Simulation summary

compound; space group; case; functional; remark; result; observed
ZrTiGe2O8; No. 71; at 2.5 GPa; PBEsol; -; lowest zone-center optical phonon frequency (negative if imaginary) 50.35 cm^-1; -
Mg2Zn2STe3; No. 6; -; WC; -; hole effective mass (harmonic mean over directions) 0.295 m_0; -
InAlAsP; P2221; -; LC-ωPBE+SOC; -; V/N 23.2 Å^3/atom; -
calcium metaborate (CaB2O4); No. 66; -; PBEsol; -; "lowest zone-center optical phonon frequency (negative if imaginary) 113.9 cm^-1; average ε∞ 3.009; mean long-wavelength refractive index 1.734"; -
hafnium titanium sulfide (HfTi2S6); No. 162; -1% biaxial strain in the (0001) plane; vdW-DF-cx; -; V/N 19.4 Å^3/atom; -
WC-type zirconium monosulfide; -; -2% biaxial strain in the (10-10) plane; PET-OMAD-S (machine-learned potential); -; V/N 16.8 Å^3/atom; unstrained ZrS (P4/nmm): volume = 19.88 Å³/atom (diffraction)
WSnS2Se2; No. 187; -; BEEF-vdW; doubtful: it relaxed to a cell whose proportions differ from the given one's by over 8%; V/N 23.3 Å^3/atom; -
Mo-Ni compound Mo3Ni2; No. 12; -; AM05; doubtful: it includes the strain energy of another functional's geometry; ΔEf -0.02 eV atom⁻¹; -
Al4P2AsSb; No. 25; -; PBEsol; -; "longitudinal sound velocity vl (polycrystalline) 6.150 km s⁻¹; polycrystalline transverse sound velocity 3.433 km s⁻¹; Debye temperature from elastic constants 399.8 K"; -
BaHfAs2O8; No. 12; -; r²SCAN+D3(BJ)-ATM; -; ΔEf -2.44 eV atom⁻¹; -
magnesium tetraphosphide (MgP4); No. 14; at 2.5 GPa; r2SCAN; -; "lowest zone-center optical phonon frequency (negative if imaginary) 136.2 cm^-1; lattice thermal conductivity at 300 K, averaged over x, y and z 10.08 W/(m K); κl,avg (300 K, no isotope scattering) 10.19 W/(m K)"; -
PdSnSb2; Cmmm; -; r2SCAN; -; ΔEf -0.13 eV atom⁻¹; -
barium aluminum tantalate (Ba2AlTaO6); No. 225; on the lattice of Sr2AlTaO6; HSEsol; -; calculated band gap 5.16 eV; -
calcium osmium oxide (CaOsO4); No. 88; -; SevenNet-0 (machine-learned potential); -; V/N 13.6 Å^3/atom; -
Pd8TeS; No. 81; -; r2SCAN; -; "theoretical density 10.47 g/cm^3; average distance from each atom to its closest neighbor 2.429 Å; lattice parameter along the a axis 5.293 Å; c 5.721 Å; average distance between S and its 8 nearest neighbours 2.416 Å; average distance between Te and its 8 nearest neighbours 2.593 Å"; -
Mo-Ru-Ir-Al compound Mo2RuIr5Al4; No. 139; -; r2SCAN; doubtful; energy of mixing ΔE_mix (reference states: MoIr3Al2 and MoRu3Al2, both in space group P4/mmm) -16.69 meV per atom; -